Calculated properties

LiSbTeO6 (R3) (temperature: 300) was studied in r2SCAN, where its largest principal value of the r2SCAN BTE lattice thermal conductivity tensor at 300 K equals 23.18 W/m·K, its κL (avg., isotopically pure, 300 K, r2SCAN-BTE) equals 19.50 W/m·K, its τ_4ph⁻¹/τ_tot⁻¹ for heat-carrying modes (r2SCAN-BTE, T = 300 K) equals 7.4 %, its r2SCAN BTE mean free path Λ50 at 50% thermal conductivity accumulation at 300 K equals 57.2 nm, its lattice thermal conductivity κa at 300 K from r2SCAN BTE calculations equals 17.35 W/m·K and its κ_lat,b (300 K, BTE, r2SCAN) equals 17.35 W/m·K.

Cd2TeSe (R3m, rhombohedral) was studied in r²SCAN+rVV10, where its magnetic moment per atom equals 0.0 μB per atom.

Within r2SCAN, ThMn2Ge2 (I4/mmm, tetragonal) is found to have a site magnetic moment (max.) of 3.60 μB, a magnetization of 0.00 T, an absolute spin polarisation at the Fermi level of 0.00 % and a lowest energy among non-FM spin configurations, referenced to FM of -135 meV per magnetic atom. In the lab, ThMn2Ge2 (phase not stated) shows an ordered moment of 1.8 μB (for Mn, 80 K, approximate, common to the compound series, neutron diffraction).

Within r2SCAN, LiScO2 (I41/amd) is found to have a formation energy of -3.2 eV/atom.

BiSb3S6 (P2_1/m, monoclinic) (plane: (-1 0 2), donors: 5, acceptors: 5, bias: 0.3) was studied in HSE06 with spin-orbit coupling, where its theoretical minimum direct gap minus fundamental gap equals 0.09 eV and its m*_DOS,e (n side) equals 0.68 m_0.

The (10-11) surface of TbAl2Ge2 (P-3m1) was studied in r²SCAN+rVV10, where its E_vac − EF equals 3.5 eV.

Within r²SCAN+rVV10, the (10-10) surface of Bi6ZrO12 (R-3) (remark: perhaps lowered by a distortion) is found to have a γ_surf of 0.4 J m-2.

Within r²SCAN+U, PbCr2SeO8 (Cmmm, orthorhombic) is found to have a bulk modulus of 203 GPa.

Ga3AlN4 (Pm, monoclinic) was studied in HSE06, on the structure from r²SCAN, where its high-frequency dielectric constant (HSE06) equals 4.87.

Within r2SCAN, Y6MgRh2 (Immm, orthorhombic) is found to have a shear modulus of 26 GPa and an elastic modulus of 67 GPa.

Within strained cells' stresses (r²SCAN+rVV10), BiSc3S6 (P2_1/m, monoclinic) is found to have a longitudinal modulus used as AMSET input of 130 GPa.

Zn2BeO3 (Imm2, orthorhombic) was studied in r2SCAN, where its density equals 5.23 g cm⁻³, its formation energy with respect to competing phases equals 63 meV atom⁻¹ and its cohesive energy equals 4.54 eV/atom.

Within r2SCAN, ScMo2O6 (P2_1/c, monoclinic) is found to have a density of 5.42 g cm⁻³, a formation energy with respect to competing phases of 34 meV atom⁻¹, a cohesive energy of 6.17 eV/atom and a total DOS at the Fermi energy of 0.29 per eV per atom.

Ti4CO5 (C2/m, monoclinic) was studied in r²SCAN, for the best-conducting or the mean polarisation (remark: above a zero of ε1 at 1.59 eV that is too damped to count), where its ħω_p of the lowest plasmon (most conductive polarisation or polarisation average) equals 12.44 eV.

distrontium stannate (Cmce, orthorhombic) was studied in DD-r²SCANH with spin-orbit coupling, where its theoretical band gap equals 6.1 eV. In the lab, it shows an optical gap of 4.6 eV (roughly, at an unstated temperature, by optical absorption).

Within r2SCAN, Rb2Zn3S4 (001) (Ibam, orthorhombic) (remark: may be polar) is found to have a γ_surf of 1.1 J m-2.

octalithium silicate (P6_3cm, hexagonal) was studied in HSE06, where its magnetic moment per atom equals 0.0 μB per atom.

Rb2Pb4O7 (P-1) was studied in Boltzmann equation in r²SCAN, where its wave-like tunneling fraction of the lattice thermal conductivity at 300 K from the Boltzmann transport equation with r2SCAN equals 15.76 %, its κL,max/κL,min (r2SCAN, 300 K) equals 3.14, its r2SCAN phonon thermal conductivity κph in the direction of poorest heat conduction at 300 K equals 0.96 W/m·K, its mean relative phonon linewidth at 300 K (r2SCAN) equals 2.9 % and its isotropic average of the lattice thermal conductivity tensor at 300 K (Boltzmann transport, r2SCAN meta-GGA) equals 1.68 W/m·K.

Within r²SCAN+rVV10, PrRhIn4 (Cmcm) is found to have a formation energy of -0.6 eV/atom.

Within r²SCAN+D4, orthorhombic copper cadmium germanium sulfide is found to have a magnetic moment per atom of 0.0 μB per atom.

MgZnSeS (P3m1, trigonal) was studied in r²SCAN+rVV10, where its largest principal value of the r2SCAN BTE lattice thermal conductivity tensor at 300 K equals 18.85 W/m·K.

Ca2ZnAsN (P4/mmm, tetragonal) was studied in HSE06, where its density equals 4.19 g cm⁻³ and its formation energy with respect to competing phases equals 76 meV atom⁻¹.

Within r²SCAN's bands fitted to HSE06's (with spin-orbit coupling), SrPdTeO6 (P312, trigonal) is found to have a HSE06 band gap of the underlying bands, including spin–orbit coupling of 3.41 eV.

B20 ruthenium monosilicide was studied in Boltzmann equation in the hybrid HSE06, where its off-diagonal fraction κOD/κL at 300 K from phonon Boltzmann transport at the HSE06 level equals 0.49 %, its κL,max/κL,min at 300 K (HSE06, BTE) equals 1.00, its min. principal κL (300 K, BTE, HSE06) equals 19.62 W/m·K, its mean ratio of phonon linewidth to phonon frequency at 300 K from the Boltzmann equation with HSE06 force constants equals 0.54 % and its orientation-averaged phonon thermal conductivity at 300 K calculated with the HSE06 hybrid functional equals 19.62 W/m·K.